Computed values

GGA-PBE gives alpha-MnTe in P63/mmc (remark: not the ground state) a unit cell dimension a of 4.228 Å, a lattice parameter c of 5.925 Å, a crystallographic density D$_x$ of 6.607 g/cm3, a ⟨d$_{NN}$⟩ of 2.856 Å and a shortest nearest-neighbor distance of 2.856 Å. Measurements on it find a = 4.143 Å (α, NiAs type, 293 K) and a density of 6 g/cm³ (hexagonal, 298 K).
GGA-PBEsol predicts that cubic cesium lead trifluoride has a volume per atom of 21.9 Å³ per atom. Measurements on it find a volume of 22.12 Å³/atom (diffraction).
LDA predicts that the (11-20) surface of Ni2Al5 in R-3m (4.2 Å film) has a surface energy γ of 1.59 J m⁻².
vdW-DF-C09 predicts that a 2D slab of SnTiZr$_2$S$_8$ has a hole effective mass (harmonic mean over directions) of 0.330 mₑ.
SevenNet-0 (machine-learned potential) gives Hg$_2$STe in P3m1 a volume per atom of 32.0 Å³ per atom.
HSE03 predicts that a 2D slab of Sc$_2$Ge$_2$S$_5$ in P$\bar{3}$m1 (2-layer slab) has a calculated smallest direct gap of 1.286 eV.
GGA-PBEsol predicts that MnTiB in Fmmm has a volume per atom of 10.0 Å³ per atom.
optB88-vdW predicts that a (110)-oriented film of TlAgTiMg (≈10-Å-thick layer) (remark: doubtful) has a N(E$_F$) of 0.798 states/eV per atom.
LDA gives baddeleyite titania (0 0 1) (t$_{film}$ = 7.5 Å) (remark: doubtful: it includes the strain energy of another functional's geometry) a surface energy γ of 1.19 J m⁻². Experimentally, TiO2 (rutile, P42/mnm) has a mean surface energy of 2.2 J/m² (surface enthalpy).
GGA-PBEsol predicts that a neutral Ba-site vacancy (V$_{Ba}$) in BTO (BaTiO$_3$) in Pmm2 (30-atom supercell at +1.5% (100) epitaxial strain) (remark: doubtful: the moment doesn't fit the electron count, so bands are partly filled on this k-mesh) has a total spin moment per cell of 0.709 μB and a maximum spin magnetic moment on a single atom of 0.060 μB.
PW91 predicts that MoWN$_2$ (11$\bar{2}$0) in P6$_3$/mmc (t$_{film}$ = 5.7 Å) has an electronic density of states near the Fermi level (within about 0.2 eV) of 0.582 states/eV per atom.
PET-OMat-S (machine-learned potential) predicts that Ga$_3$AlSb$_2$As$_2$ in Fmm2 has a volume per atom of 26.9 Å³ per atom.
HSE06@PBE predicts that a 2D slab of 3R-tungsten disulphide in R3m (2-layer slab) (remark: doubtful) has an E$_{vac}$ − E$_{CBM}$ of 3.51 eV.
GGA-PBEsol gives the (10$\bar{1}$0) surface of lithium hexafluorohafnate (Li$_2$HfF$_6$) in P$\bar{3}$1m (t$_{film}$ = 4.3 Å) an E$_{vac}$ − E$_{VBM}$ of 8.68 eV.
r2SCAN+rVV10 predicts that a neutral Te vacancy (site 1 of 3) in Mo2SeTe3 in P3m1 (24-atom cell, from the pure elements) has a formation enthalpy of 2.80 eV.
PW91 predicts that arsenopyrite iron sulfarsenide (0 0 1) (t$_{film}$ = 7.8 Å) (remark: doubtful) has a work function Φ of 4.62 eV.
PET-OMat-S+D3(BJ) (machine-learned potential) predicts that a neutral Si-site vacancy (V$_{Si}$) (site 4 of 4) in PbSi$_4$C$_5$ in R3m (pure-element reservoirs, 30-atom supercell) has a formation enthalpy of 7.30 eV.
PBE+D3(BJ) gives V_As⁰ (next to 1 Al and 3 In) in monoclinic In3GaAlAs5 in Cm, no. 8 (30 atoms per supercell) a calculated E$_{LUMO}$ − E$_{HOMO}$ of 0.000 eV.
GGA-PBEsol gives the (11-20) surface of HfSi in P63/mmc (7.5 Å film) a calculated band gap E$_g$ of 0.00 eV.
r²SCAN gives alpha-MgH2 in P42/mnm a unit cell dimension a of 4.472 Å and a lattice parameter c of 2.989 Å. As measured, it has a = 4.517, c = 3.021 Å (diffraction).
GGA-PBE gives ZnMgO$_2$ (11$\bar{2}$0) in R$\bar{3}$m (t$_{film}$ = 7.6 Å) an E$_{vac}$ − E$_{CBM}$ of 3.85 eV.
r²SCAN gives Zn$_3$SO$_2$ (1 1 0) in Cmc2$_1$ (t$_{film}$ = 5.1 Å) a surface energy γ of 0.71 J m⁻².
PBE+D3(BJ) predicts that a Sb-on-Se substitution (Sb$_{Se}$) (site 3 of 3) in Mo$_4$S$_5$Se$_3$ in P3m1 (1-in-9 replacement) (remark: doubtful: the moment doesn't fit the electron count, so bands are partly filled on this k-mesh) has a calculated max. energy gap near E$_F$ of 0.399 eV and a calculated E$_{LUMO}$ − E$_{HOMO}$ of 0.000 eV.
SevenNet-0+D3(BJ) (machine-learned potential) gives TiZrHf$_2$Cl$_{16}$ in P1 a formation enthalpy of -1.93 eV atom⁻¹.